{"compound": "ZrTiSn2Se8", "system": "two-dimensional crystal, lattice fixed to that of ZrTiSn2S8", "method": "GGA-PBEsol", "average nearest-neighbour interatomic distance [Å]": 2.581, "thickness t measured between outermost atomic centres [Å]": 3.340, "mean distance d_avg of the 3 nearest atoms from the Se site [Å]": 2.641}
{"compound": "fluorite-type cobalt disilicide", "system": "biaxially strained by -0.75% in the (111) plane", "method": "GGA-PBEsol", "volume [Å³/atom]": 12.4, "observed": "unstrained CoSi2 (Fm-3m): volume = 12.87 Å³/atom (diffraction)"}
{"compound": "cubic magnesium monoxide", "space_group": "Fm-3m", "method": "PBE+D4", "volume [Å³/atom]": 9.6, "observed": "volume = 9.34 Å³/atom (diffraction)"}
{"compound": "rock-salt hafnium(IV) carbide", "system": "under 10 GPa pressure", "method": "GGA-PBEsol", "lattice parameter a [Å]": 4.550, "ρ_calc [g/cm3]": 13.44, "average nearest-neighbour interatomic distance [Å]": 2.275, "d_min(C–first shell) [Å]": 2.275, "longest C–neighbour distance in the first coordination sphere [Å]": 2.275, "volumetric change [%]": -3.578, "observed": "HfC (Fm-3m) at ambient pressure: a = 4.636 Å (X-ray diffraction); HfC (fcc, Fm-3m) at ambient pressure: density = 12.3 g/cm³"}
{"compound": "orthorhombic Fe5Co3", "space_group": "Cmmm", "method": "LAK", "magnetic moment [μ_B/atom]": 2.42}
{"compound": "orthorhombic ScPb2BiO6", "space_group": "Pmm2", "method": "MACE-MPA-0+D3(BJ) (machine-learned potential)", "volume [Å³/atom]": 14.9}
{"compound": "orthorhombic SrMgNi", "space_group": "Pnma", "method": "GGA-PBE", "lattice parameter a [Å]": 7.537, "unit cell dimension b [Å]": 4.326, "c lattice constant [Å]": 8.751}
{"compound": "rhombohedral In3ScN4", "space_group": "R3m", "method": "CHGNet 0.3.0 (machine-learned potential)", "Hill-averaged shear modulus G_H [GPa]": 24.36, "Hill-averaged Young's modulus [GPa]": 67.90, "elastic stiffness c11 [GPa]": 150.9, "elastic stiffness c12 [GPa]": 93.56, "elastic stiffness c13 [GPa]": 79.66, "elastic stiffness c33 [GPa]": 149.1}
{"compound": "rhombohedral CdHgSeTe", "space_group": "R3m", "method": "HSEsol", "calculated band gap [eV]": 0.16}
{"compound": "beta-zirconium(IV) molybdate", "system": "biaxially strained by -3% in the (010) plane", "method": "PBE+U", "calculated E_g (direct) [eV]": 3.253}
{"compound": "rhombohedral PbSi5N8", "space_group": "R-3m", "method": "PET-OMat-S (machine-learned potential)", "remark": "without LO-TO splitting", "highest-frequency Γ mode without LO–TO splitting [cm⁻¹]": 853}
{"compound": "monoclinic Bi4O4SeTe", "space_group": "C2/m", "method": "MACE-MPA-0 (machine-learned potential)", "bulk modulus K [GPa]": 86}
{"compound": "FeOCl-type zirconium nitride bromide", "system": "lattice fixed to that of ZrNI", "method": "GW (G0W0@PBE)", "calculated E_g (direct) [eV]": 2.907}
{"compound": "monoclinic Y6InAlN8", "space_group": "C2/m", "system": "under uniaxial strain of +1.5% in the [100] direction, other dimensions fixed", "method": "GGA-PBEsol", "strain energy per atom [meV per atom]": 3.132, "uniaxial stress σ (positive in tension) [GPa]": 4.988}
{"compound": "cubic BaSrFeBiO6", "space_group": "F-43m", "system": "+0.5% strain applied along the [110] axis", "method": "GGA-PBEsol", "remark": "not the ground state", "volume [Å³/atom]": 13.7}
{"compound": "K2PtCl6-type rubidium hexachlorotitanate(IV)", "method": "GW (G0W0@PBE)", "calculated band gap [eV]": 4.91}
{"compound": "Ga2PAs", "space_group": "P-4m2", "method": "r²SCAN", "volume [Å³/atom]": 21.5}
{"compound": "hexagonal TaWCN", "space_group": "P-6", "method": "GGA-PBEsol", "E_f [eV/atom]": -0.52}
{"compound": "cubic tricesium antimonide", "system": "under 2 GPa pressure", "method": "GGA-PBEsol", "volume [Å³/atom]": 40.8}
{"compound": "trigonal GeTa2C2Sn", "space_group": "P3m1", "method": "LDA", "E_f [eV/atom]": 0.39}
{"compound": "body-centered cubic gold", "method": "GGA-PBE", "volume [Å³/atom]": 18.0, "observed": "Au (Fm-3m): volume = 16.96 Å³/atom (diffraction)"}
{"compound": "cubic perovskite lanthanum aluminium oxide", "system": "biaxially strained by +1.6% in the (001) plane, cell otherwise fixed", "method": "LDA", "remark": "doubtful", "hole effective mass (harmonic mean over directions) [m0]": 0.895}
{"compound": "rhombohedral Fe2CuNi", "space_group": "R-3m", "method": "SevenNet-0 (machine-learned potential)", "elastic stiffness c44 [GPa]": 36.23, "Poisson's ratio (Hill)": 0.324, "longitudinal sound speed in the polycrystalline material [km/s]": 5.277, "isotropic aggregate V_S [km/s]": 2.695, "Debye temperature from elastic constants [K]": 401.4}
{"compound": "Lu4RuAuAg2", "space_group": "R-3m", "method": "GGA-PBEsol", "volume [Å³/atom]": 20.2}
{"compound": "cubic perovskite barium ruthenium trioxide", "space_group": "Pm-3m", "system": "under 4 GPa pressure", "method": "GGA-PBEsol", "lattice parameter a [Å]": 3.944, "ρ_calc [g/cm3]": 7.753, "average nearest-neighbour interatomic distance [Å]": 2.135, "d_min(Ru–first shell) [Å]": 1.972, "longest Ru–neighbour distance in the first coordination sphere [Å]": 1.972, "volumetric change [%]": -2.048, "observed": "BaRuO3 (Pm-3m) at ambient pressure: a = 4.006 Å (powder X-ray diffraction)"}
{"compound": "trigonal Sn4GeS5Se5", "space_group": "P3m1", "system": "under uniaxial strain of -3% in the [11-20] direction, other dimensions fixed", "method": "PBE+D3(BJ)", "average nearest-neighbour interatomic distance [Å]": 2.592, "d_min(Ge–first shell) [Å]": 2.470, "longest Ge–neighbour distance in the first coordination sphere [Å]": 2.537}
{"compound": "IrNiSi2", "space_group": "Pmn21", "system": "-3% biaxial strain in the (001) plane", "method": "rSCAN", "near-Fermi-level density of states (DOS, window half-width ≈ 0.2 eV) [states/eV per atom]": 0.162}
{"compound": "trigonal MgZnSSe", "space_group": "P3m1", "system": "biaxially strained by +1.2% in the (0001) plane", "method": "GGA-PBEsol", "remark": "without LO-TO splitting", "highest-frequency Γ mode without LO–TO splitting [cm⁻¹]": 342}
{"compound": "TiNb2Mo3Co7", "space_group": "R3m", "method": "MACE-MPA-0 (machine-learned potential)", "volume [Å³/atom]": 13.1}
{"compound": "tetragonal Pb2NbHfO6", "space_group": "P4/mmm", "method": "GGA-PBE", "E_f [eV/atom]": -2.21}
{"compound": "wurtzite gallium monophosphide", "space_group": "P63mc", "system": "biaxially strained by +1% in the (10-10) plane", "method": "CHGNet 0.3.0 (machine-learned potential)", "strain energy per atom [meV per atom]": 1.299, "mean in-plane stress σ_∥ (positive = tensile) [GPa]": 0.914}
{"compound": "hexagonal molybdenum monophosphide", "space_group": "P63/mmc", "system": "biaxially strained by +3% in the (10-10) plane", "method": "GGA-PBEsol", "volume [Å³/atom]": 14.7, "observed": "unstrained MoP (P-6m2): volume = 14.35 Å³/atom (diffraction)"}